{"compound": "Si3AsP2", "space_group": "C2/m", "method": "HSE06", "calculated band-gap energy [eV]": 2.15}
{"compound": "FeW17S36", "space_group": "Amm2", "method": "r2SCAN+rVV10", "remark": "the magnetic order is undecided", "highest magnetic moment on any atom [μ_B]": 2.30, "μ_0M_s [T]": 0.02, "absolute spin polarisation at the Fermi level [%]": 100, "energy advantage of parallel spin alignment over the best alternative arrangement [meV per magnetic atom]": 0.0}
{"compound": "NaReN2", "space_group": "P6_3/mmc", "method": "r2SCAN", "average volume per atom [Å^3/atom]": 10.4}
{"compound": "Cu6PtO8", "space_group": "Immm", "method": "r2SCAN+U", "highest magnetic moment on any atom [μ_B]": 0.65, "μ_0M_s [T]": 0.00, "absolute spin polarisation at the Fermi level [%]": 100}
{"compound": "X2-Lu2SiO5", "measured": "shear modulus 71 GPa (polycrystal, 295 K, impulse excitation), Young's modulus 176 GPa (polycrystal, 295 K, impulse excitation)", "method": "r2SCAN", "rigidity modulus [GPa]": 68, "E-modulus [GPa]": 169}
{"compound": "HfAl4C4", "space_group": "P6_3mc", "method": "r2SCAN", "incompressibility [GPa]": 188}
{"compound": "AlPaS4", "space_group": "I4_1/amd", "method": "r2SCAN", "net spin moment [μB per atom]": 0.00}
{"compound": "LiYMgBN3", "space_group": "P3m1", "method": "r2SCAN", "average volume per atom [Å^3/atom]": 12.5}
{"compound": "Lu2O2(CO3)", "space_group": "Cmcm", "method": "r2SCAN", "formation enthalpy [eV atom⁻¹]": -3.00}
{"compound": "CoRh2", "space_group": "P-62m", "method": "r2SCAN", "calculated density [g/cm3]": 11.18, "energy above the convex hull of competing phases [meV/atom]": 51, "cohesive energy of the solid [eV atom⁻¹]": 5.15, "density of states at the Fermi level [per eV per atom]": 0.97}
{"compound": "RbGa2Al5O2N6", "space_group": "Cmc2_1", "method": "r2SCAN+rVV10", "rigidity modulus [GPa]": 85}
{"compound": "SrCuAs", "space_group": "P6_3/mmc", "method": "r2SCAN", "average volume per atom [Å^3/atom]": 22.3}
{"compound": "SrMnO3", "space_group": "Pm-3m", "method": "r2SCAN", "calculated density [g/cm3]": 5.81, "energy above the convex hull of competing phases [meV/atom]": 38, "cohesive energy of the solid [eV atom⁻¹]": 5.30}
{"compound": "Gd8Bi2O15", "space_group": "P-3m1", "method": "r2SCAN", "net spin moment [μB per atom]": 0.00}
{"compound": "alpha-HfNI", "method": "r2SCAN", "rigidity modulus [GPa]": 24, "E-modulus [GPa]": 57}
{"compound": "K2Cu2TiS4", "space_group": "P4_2/mcm", "measured": "band gap 2.04 eV (optical absorption)", "method": "HSE06", "calculated minimum direct band gap [eV]": 2.84}
{"compound": "Ni9Pt", "space_group": "P4/m", "method": "r2SCAN", "calculated band-gap energy [eV]": 0.00}
{"compound": "ScB3C3", "space_group": "P-62m", "method": "the study of doping limits (r2SCAN, against HSE06's band edges)", "p-type doping limit above the VBM [eV]": 0.36, "E_CBM − E_pin for n-type doping [eV]": -0.90}
{"compound": "Cu2BeSiSe2S2", "space_group": "Pc", "method": "derived from a search for surface states (r2SCAN)", "surface-to-bulk band gap ratio (semilocal DFT) [%]": 97}
{"compound": "Hf2Re", "space_group": "Cmcm", "system": "(010) surface", "method": "r2SCAN", "E_surf [J/m²]": 2.36}
{"compound": "MoSeS", "space_group": "P3m1", "system": "(0001) surface", "method": "r2SCAN+rVV10", "E_surf [J/m²]": 0.19}
{"compound": "CaAg3F6", "space_group": "Cmmm", "system": "(131) surface", "method": "r2SCAN", "remark": "may be polar", "E_surf [J/m²]": 0.43}
{"compound": "BaIn2SiSe6", "space_group": "I422", "system": "(100) surface, against: water", "method": "band alignment (HSE06, as a correction to r2SCAN+rVV10)", "HSE06 driving force for photocatalytic H₂ evolution at pH 7 [eV]": 0.46, "depth of the valence band edge below the water oxidation level at pH 7 with the HSE06 hybrid functional [eV]": 1.05, "limiting overpotential available for splitting neutral water on the most stable crystal face at the HSE06 level [eV]": 0.46}
{"compound": "RaAgAuGeS4", "space_group": "P2_12_12", "method": "a search for surface states (r2SCAN)", "calculated energy depth to which empty surface states extend into the bandgap [eV]": 0.00, "calculated energy by which filled surface states extend into the bandgap [eV]": 0.00, "calculated total extent of surface states into the band gap [eV]": 0.00}
{"compound": "Zn2(NH2)F3", "space_group": "P222_1", "method": "HSEsol", "net spin moment [μB per atom]": 0.00}
{"compound": "Zr5C3S2", "space_group": "R-3m", "method": "r2SCAN", "calculated density [g/cm3]": 6.14, "energy above the convex hull of competing phases [meV/atom]": 0, "cohesive energy of the solid [eV atom⁻¹]": 7.17, "density of states at the Fermi level [per eV per atom]": 0.16}
{"compound": "GeAs2Te4", "space_group": "P6_3mc", "method": "rev-vdW-DF2", "formation enthalpy [eV atom⁻¹]": -0.03}
{"compound": "KSc9Zr4O2", "space_group": "P-6m2", "method": "r2SCAN", "average volume per atom [Å^3/atom]": 21.7}
{"compound": "HgZn4Te5", "space_group": "I-4", "method": "r2SCAN", "formation enthalpy [eV atom⁻¹]": -0.49}
{"compound": "AlGeSe", "space_group": "R-3m", "method": "HSE06+D3", "calculated band-gap energy [eV]": 1.06}
{"compound": "Hf8Ge3Si5O32", "space_group": "P-4", "method": "HSE06", "calculated electronic band gap Eg with SOC included [eV]": 6.48}
{"compound": "Li3TlGa2O6", "space_group": "Pmc21", "method": "HSE06", "calculated minimum direct band gap [eV]": 2.31, "calculated electronic band gap Eg with SOC included [eV]": 2.32}